Calculated properties

ErGa₂Sr₂ in P4/mbm, #127
functional: r²SCAN
remark: 4f levels left out
computed band gap: 0.00 eV

half-Heusler LiNZn
functional: DD-r2SCANH with spin-orbit coupling
excess of the least direct gap over the band gap by DD-r2SCANH: 0.00 eV

BaNiO₂ in Cmcm, #63
functional: r²SCAN
density: 6.04 g/cm³
cohesive energy: 5.16 eV/atom

HPd₃Zr₅ in P6₃/mcm, #193
functional: a learned potential, Reuss's bound at 300 K, on a structure that the potential relaxed and DFT didn't
Reuss bulk modulus at 300 K by a learned potential: 136.8 GPa

Br₂Sc in P-3m1, #164
functional: r2SCAN+rVV10
largest atomic moment: 0.22 μB
magnetisation: 0.00 T
size of the spin polarisation at Fermi level: 0.0 %
lead of parallel spins over the best other order: -4 meV per magnetic atom

Cd₂CsSb₂ in I4/mmm, #139
functional: r2SCAN+rVV10
volume: 33.8 Å³ per atom

Li₂O₃Ti in C2/m, #12
functional: HSE06, of the electrons alone, at long wavelengths
birefringence: 0.275
refractive index: 2.014

layered hexagonal AlN in P6₃/mmc, #194
functional: r2SCAN+rVV10
formation energy: -1.57 eV per atom
observed: AlN (P63mc): formation enthalpy = -318 kJ/mol (298 K, Kubaschewski thermochemical tables)

Ca₆GeO₁₈Ti₅ in P2₁, #4
functional: r²SCAN
volume: 11.0 Å³ per atom

BaCs₄I₆ in C2/m, #12
functional: HSE
computed band gap: 5.07 eV

BeNO₂P in Cc, #9
functional: r²SCAN
volume: 10.2 Å³ per atom

FeNbSi in Pnma, #62
functional: r2SCAN, from the optical spectrum
plasma energy of the free electrons: 2.49 eV